We ran MACE-MPA-0+D3(BJ) (machine-learned potential) on Pb2HfSnO6 [Amm2, orthorhombic] and found that its wavenumber of the lowest-lying optical phonon at the Brillouin zone centre (negative if imaginary) is -80.11 cm-1. When yttrium nickel manganite (Y2NiMnO6) [P-6m2, hexagonal] is calculated with MACE-MPA-0 (machine-learned potential), the K0 is 140 GPa. When KAuMnS2 [I-4m2, tetragonal] is calculated with PBE (remark: not the ground state; doubtful: the gap is so narrow that the bands may be inverted), the CBM effective mass is 0.14 m₀. When Ta2O5 [Pmmn] is calculated with HSE06@PBE, the computed electronic band gap is 4.04 eV. Experiment gives Ta2O5 (phase not stated) a band gap of 3.9 eV. We ran PBE on wurtzite zinc(II) sulfide [P63mc, hexagonal] and found that its Hill shear modulus is 32.54 GPa, its E_Hill is 84.16 GPa, its stiffness matrix element C11 is 115.3 GPa, its stiffness matrix element C12 is 51.56 GPa and its stiffness matrix element C13 is 36.53 GPa. Experimentally, ZnS (P63mc) has a shear modulus of 33.3 GPa (single crystal), a Young's modulus of 87.3 GPa (single crystal), a C11 of 122 GPa (single crystal, ultrasonic), a C12 of 59 GPa (single crystal, ultrasonic) and a C13 of 50.9 GPa. We ran r²SCAN on Ga4Br7 [R-3m, rhombohedral] (+1.5% biaxial strain in the (0001) plane) and found that its orientationally averaged effective hole mass (harmonic average) is 2.811 m₀, its E_strained − E_unstrained is 1.135 meV/atom and its average in-plane stress (tensile positive) is 0.473 GPa. When Li7Pb2 [Cmmm, orthorhombic] is calculated with PET-OMAD-S (machine-learned potential) (remark: without LO-TO splitting), the highest phonon wavenumber at q = 0 (without LO–TO splitting) is 360 cm-1. When LaScO3 [P3m1] is calculated with SevenNet-l3i5 (machine-learned potential), the atomic volume is 14.2 Å^3/atom. As measured, LaScO3 (Pnma) has a volume of 13.31 Å³/atom (diffraction). When TiSnSe4 [P3m1] (P3m1 order with 50% unlike pairs) is calculated with rVV10, the energy relative to the P3m1 ordering with 0% unlike pairs is 14.65 meV/atom. We ran r²SCAN on NbRuN2 [P-6] and found that its electronic DOS in a window of about ±0.4 eV centered on the Fermi energy is 0.580 states/eV per atom. When HfSn3S3Se5 [Pm, monoclinic] (-1.5% biaxial strain in the (001) plane) is calculated with PBE+D3(BJ), the E_strained − E_unstrained is 4.619 meV/atom and the average in-plane stress (tensile positive) is -2.022 GPa. We ran r²SCAN on a sheet of arsenous iodide (AsI3) (+2% biaxial strain in its plane) and found that its E_strained − E_unstrained is 3.667 meV/atom and its avg. in-plane σ2D (tension > 0) is 0.482 N/m.